- Al1 Ga3 N3 P1 (Pm), silicon replacing nitrogen (Si_N) (site 1 of 3), 1 out of 12: PBEsol+D3 (remark: doubtful: the moment doesn't fit the electron count, so bands are partly filled on this k-mesh) net spin magnetisation per cell 0.778 Bohr magnetons, maximum site-projected spin moment 0.109 Bohr magnetons
- Bi2 La7 N2 Sb1 (I4/mmm), arsenic replacing bismuth (As_Bi), 1 out of 4: PET-OMat-S (machine-learned potential) substitutional energy -0.28 eV
- Sc2In4Te3S5 (Pm): GAM computed band gap 0.00 eV
- O3 S1 Zn4(1 0 0) slab (I4̄2m), thickness t = 11.9 Å: PET-OMat-S (machine-learned potential) γ_surf 1.42 J/m2
- Fe3 Ir1(0001) slab (R3̄m), thickness t = 4.3 Å: PBEsol+DMFT max. long-lived d moment (PM state) 2.721 Bohr magnetons, maximum instantaneous local moment of a d shell 2.891 Bohr magnetons
- S2 Se3 Zn5 (Cm), gallium replacing zinc (Ga_Zn) (site 3 of 3), 1 out of 15: DFT-HSE06 (remark: doubtful: a hybrid seldom loses a moment, so this one has probably kept a false state from its start) computed largest eigenvalue gap in the neighborhood of the Fermi level 2.129 eV, computed ε(lowest unoccupied) − ε(highest occupied) 0.000 eV, net spin magnetisation per cell 0.000 Bohr magnetons, maximum site-projected spin moment 0.000 Bohr magnetons; vs lab value: ZnS0.4Se0.6 (alloy, F-43m): band gap = 2.83 eV (film, optical transmittance)
- Fe1 Mo1 Rh14 (P4/mmm), nickel replacing rhodium (Ni_Rh) (site 2 of 5), 1 out of 28: r2SCAN+rVV10 substitutional energy -0.05 eV
- Ge2 Mn2 Yb1 (I4/mmm): mBEEF (remark: 4f moments left out) N(E) within ~0.2 eV of E_F 0.452 states/eV per atom, degree of spin polarisation around E_F -39.86 %, maximum site-projected spin moment 2.652 Bohr magnetons; vs lab value: ordered moment = 3.03 μB (for Mn, at 10 K, by neutron diffraction, on a powder)
- Co1 Ga3 Sc3 Sn2(101̄0) slab (P6̄2m), thickness t = 18.0 Å: DFT-r2SCAN E_vac − E_F 3.95 eV
- Ga3 In1 N2 Sb2(0 1 0) slab (Cm), thickness t = 3.8 Å: DFT-HSE06 EA 3.01 eV
- Ag1 C2 Ga1 V4(112̄0) slab (P6̄m2), thickness t = 5.8 Å: DFT-HSE06 (remark: doubtful: it includes the strain energy of another functional's geometry) γ_surf 2.64 J/m2
- La2 Mg1 N2 (I4/mmm): DFT-r2SCAN unit-cell edge length a 3.766 Å, unit-cell parameter c 13.75 Å